Calculated properties

Ti3MoNi2 (space group P4/mmm) by HSE06 hybrid DFT => average volume per atom 14.1 Å³/atom
Pt2CuLi (space group Fm-3m) by BEEF-vdW => average volume per atom 13.8 Å³/atom
Ag2In4Ni2BiSb3 (space group C2) by DFT (PBEsol) => average volume per atom 21.0 Å³/atom
ScAl5N6 (space group P-4m2), (110)-plane biaxial strain: +0.8% by DFT (PBEsol) => average volume per atom 11.1 Å³/atom
ordered AlSi0.5Ge0.5Te3 (space group Cm) by DFT-LDA => average volume per atom 28.4 Å³/atom
Sc2CS (space group P63/mmc) by HSE06 hybrid DFT => average volume per atom 15.2 Å³/atom
Al2Sc2Zr (space group I4/mmm) by AM05 => average volume per atom 20.0 Å³/atom
InAu2Bi (space group Pm), at 8 GPa by MS1 => average volume per atom 20.7 Å³/atom
ordered Sr0.5Ca0.5O2 (space group C2) by PET-MAD-S 1.6 (machine-learned potential) => average volume per atom 13.9 Å³/atom
Heusler TaNi2Al, (001)-plane biaxial strain: +0.5% by r²SCAN+rVV10 => average volume per atom 13.0 Å³/atom
ReCrB2 (space group Amm2) by r²SCAN+rVV10 => average volume per atom 9.1 Å³/atom
SnCdSeTe (space group Pmc21) by r²SCAN+rVV10 => average volume per atom 27.9 Å³/atom
LiCa4Al3N6 (space group Im-3m) by SevenNet-0 (machine-learned potential) => average volume per atom 16.1 Å³/atom
ordered Hg0.25Mg0.75Se0.75Te0.25 (space group P3m1), (11-20)-plane biaxial strain: -2.4% by PBEsol+D3 (remark: doubtful: this method may have relaxed the cell to another structure than the given one) => average volume per atom 26.9 Å³/atom
CuAl2-type Ta2Ni (space group I4/mcm), (001)-plane biaxial strain: -1.5% by PET-MAD-S 1.6 (machine-learned potential) => average volume per atom 15.0 Å³/atom [experimental value: unstrained Ta2Ni (I4/mcm): volume 15.69 Å³/atom (diffraction)]
CaMg2PAs (space group Cm) by vdW-DF => average volume per atom 23.6 Å³/atom